- cubic EuLiH$_{3}$ (Pm$\bar{3}$m), U: 9: r2SCAN+U average atomic volume from r2SCAN+U 10.66 Å³/atom, J$_{1}$ (r2SCAN+U, FM positive) 1.83 meV, Σ$_{j}$ J$_{ij}$ (r2SCAN+U) 10.7 meV, Weiss constant θ from r²SCAN with a Hubbard U correction 53 K [measured: volume = 10.87 Å³/atom (diffraction)]